CdPb₂TeO₆(111̄) surface (C2/c) | r2SCAN+rVV10 (remark: perhaps lowered by a distortion) | surface formation energy 0.91 J/m2
diopside (MgCaSi₂O₆) (C2/c), (110) slab | r2SCAN | semi-local DFT electron affinity (EA) 1.78 eV | ionisation potential from a semi-local functional 7.69 eV
GaScO₃ (C2/m) | PBEsol | mass density 4.61 g/cm^3 | formation energy ΔEcp relative to the most competing phases 10 meV per atom
VNi₇Mg₂₄O₃₂ (Pm3̄m) | r2SCAN+U | volume 9.3 Å^3/atom
C14 Fe₂W | r2SCAN | mass density 12.68 g/cm^3 | formation energy ΔEcp relative to the most competing phases 133 meV per atom | cohesive energy Ec 5.63 eV atom⁻¹ | density of states at the Fermi level 0.66 per eV per atom
Bi₂LuO₄Br (P4/mmm) | r2SCAN+rVV10 | net spin moment 0.00 μB per atom
CdZn3Se4 (I-42m) | r2SCAN+rVV10 | calculated bandgap energy 1.59 eV; vs measured: CdZn3Se4 (alloy, F-43m): band gap = 2.46 eV (film, 15 K, photoluminescence)
Ir₃Fe₅(110) surface (Cmmm) | r2SCAN | surface formation energy 2.66 J/m2
GaSr₃O (Pm3̄m) | r2SCAN | volume 26.9 Å^3/atom
Zn2AlO2N (Cmc21) | derived from HSE06, and from the study of doping limits (r2SCAN, against HSE06's band edges) | Fermi energy range ΔEF between the two doping limits 1.05 eV
Ir₂Ti₂Sc (I4/mmm) | r2SCAN | formation enthalpy -0.79 eV atom⁻¹
ThN (P4/nmm) | r2SCAN | formation enthalpy -1.57 eV atom⁻¹; vs measured: ThN (cubic, Fm-3m): formation enthalpy = -378.7 kJ/mol (298 K)
Mn5Si3-type Ti₅Si₃, oxygen in an interstitial position | r2SCAN | binding energy for single-O insertion 5.74 eV | lattice volume expansion due to a single oxygen interstitial -2.8 Å3 | net spin moment change of the simulation cell after inserting one oxygen atom 0.00 μ_B
Al₂Fe₃V(112̄0) surface (P3̄m1) | r2SCAN | surface formation energy 2.24 J/m2
2H-GaAgO₂(202̄1) surface | r2SCAN+U+rVV10 (remark: may be polar) | surface formation energy 1.30 J/m2
AgHg2BS4 (Pmn21) | r2SCAN | electronic dielectric permittivity εel (r2SCAN meta-GGA) 7.97
AlRu₅Sc₂Si₂ (P4/mbm) | r2SCAN | volume 14.8 Å^3/atom
ZrOTe (P4/nmm) | r2SCAN | net spin moment 0.00 μB per atom
Tb2Co2Al (Immm), (001) surface | r2SCAN | surface formation energy 1.13 J/m2
VAg20Au15 (Pmm2) | r2SCAN | largest atomic magnetic moment 2.68 μ_B | saturation magnetization 0.07 T | magnitude of the spin polarization at the Fermi level 9 % | energy advantage of parallel spin alignment over the best alternative arrangement 18 meV per magnetic atom
NiCoSi₄ (R3̄m) | r2SCAN | elastic shear modulus 88 GPa | Young's modulus of elasticity 228 GPa
Zr2NiGa3 (Cm), (20-1) surface | the study of adsorption in HSE06 (starting from r2SCAN's structures) | H adsorption energy (HSE06) -0.54 eV | N adsorption energy (HSE06) -1.62 eV | hydrogen adsorption energy minus nitrogen adsorption energy with the HSE06 hybrid functional 1.09 eV
Bi₁₆Al₃₁CrSb₁₆ (C2) | r2SCAN+rVV10 | elastic shear modulus 25 GPa | Young's modulus of elasticity 65 GPa
Nb₂Zr (I4/mmm) | r2SCAN | formation enthalpy 0.06 eV atom⁻¹
Ca3Al2O6 (R-3), carriers: electrons | HSE06 | HSE06 conduction-band effective mass in the light-mass direction 0.45 m_e | effective mass m* of electrons along the axis of largest mass from the HSE06 hybrid functional 0.47 m_e | assured HSE06 electron DOS effective mass 0.45 m_e | electron complexity factor (HSE06) 1 | assured Fermi surface complexity factor for electrons from HSE06 1 | smallest HSE06-calculated vertical energy difference between the electron band and the next band near the CB edge 1.42 eV
GeSb4Se7 (P-3m1) | the study of doping limits (r2SCAN+rVV10, against HSE06's band edges) | n-type Fermi-level pinning position below the conduction band edge 0.33 eV | VBM-referenced Fermi energy at the hole-doping limit 0.04 eV
BiCaO₃ (R3) | r2SCAN (on a learned potential's structures, which DFT didn't relax again where its forces were small, with any size correction from that potential's own relaxations) (remark: here with no correction for the supercell's size) | copper interstitial migration energy along the most favorable pathway 0.502 eV
SnTi₂O₆ (P3̄1m) | the study of doping limits (r2SCAN, against HSE06's band edges) | n-type Fermi-level pinning position below the conduction band edge -0.39 eV | VBM-referenced Fermi energy at the hole-doping limit 1.64 eV | lower of the n-type and p-type doping limits -0.39 eV
Ca8CoSi8F48 (P1) | r2SCAN | volume 13.9 Å^3/atom
GdO(NO3) (Cmme) | HSE06 | calculated minimum direct energy gap 4.75 eV
Zr₂Pa (P6/mmm) | r2SCAN+rVV10 | mass density 9.51 g/cm^3 | formation energy ΔEcp relative to the most competing phases 208 meV per atom | cohesive energy Ec 6.07 eV atom⁻¹ | density of states at the Fermi level 2.02 per eV per atom
SnAuCsSe₃ (C2/m) | r2SCAN+rVV10 | volume 33.3 Å^3/atom